{"compound": "orthorhombic SrHgPBr", "space_group": "Pmm2", "method": "revPBE+D3(BJ)", "K_0 [GPa]": 25}
{"compound": "monoclinic Sn2Ge3SiN8", "space_group": "C2/m", "system": "+1.6% [100] uniaxial strain", "method": "PBEsol", "strain energy E_s [meV per atom]": 3.189, "tension-positive uniaxial stress [GPa]": 6.096}
{"compound": "cubic CoRu", "space_group": "Pm-3m", "system": "with the lattice vectors of CoFe", "method": "r²SCAN", "magnetic moment [μ_B/atom]": 1.41}
{"compound": "orthorhombic barium titanate", "system": "external pressure of 2.5 GPa", "method": "PBEsol", "lattice parameter a [Å]": 3.944, "unit cell dimension b [Å]": 5.614, "lattice constant c [Å]": 5.624, "ρ [g/cm3]": 6.221, "average nearest-neighbour interatomic distance [Å]": 2.076, "minimum distance from Ba to its nearest neighbors [Å]": 2.748, "experimental value": "BaTiO3 (Amm2): a = 3.99, b = 5.669, c = 5.682 Å (diffraction, on the paper's own axes); BaTiO3 (P4mm) at ambient pressure: density 6.017 g/cm³ (theoretical (fully dense) density)"}
{"compound": "8H-zinc sulfide", "space_group": "P63mc", "system": "-2% (0001) biaxial strain", "method": "LDA", "volume per atom [A^3/atom]": 18.5, "experimental value": "unstrained ZnS (8-layer polytype, P63mc): volume 19.71 Å³/atom (diffraction)"}
{"compound": "Na2MnNiO4", "space_group": "I-4m2", "method": "PET-OMat-S (machine-learned potential)", "K_0 [GPa]": 98}
{"compound": "hexagonal Pb6Se5Te", "space_group": "P-6m2", "method": "revPBE", "orientationally averaged effective hole mass (harmonic average) [m_0]": 0.297}
{"compound": "MgCuO2", "space_group": "Pmn21", "method": "r²SCAN", "density of states N(E) averaged over approximately E_F ± 0.2 eV [states/eV per atom]": 0.428, "spin polarization near the Fermi level [%]": -95.91, "largest single-site spin moment (m_max) [μ_B]": 0.632}
{"compound": "monoclinic PdNi3Ge2Si2", "space_group": "Pm", "system": "+2.4% (100) biaxial strain, out-of-plane dimension fixed", "method": "PBEsol", "theoretical electronic band gap [eV]": 0.00}
{"compound": "orthorhombic titanium monosilicide (TiSi)", "space_group": "Cmmm", "system": "initial space group Amm2", "method": "PBE", "volume per atom [A^3/atom]": 14.6}
{"compound": "CoAg2Cu", "space_group": "R3m", "system": "-2% uniaxial strain along [0001]", "method": "PBE", "magnetic moment [μ_B/atom]": 0.42}
{"compound": "tetragonal potassium hexachlorostannate", "method": "MACE-MPA-0+D3(BJ) (machine-learned potential)", "formation energy per atom [eV/atom]": -1.73, "experimental value": "K2SnCl6 (Fm-3m): formation enthalpy -1518 kJ/mol (single crystal, 298 K)"}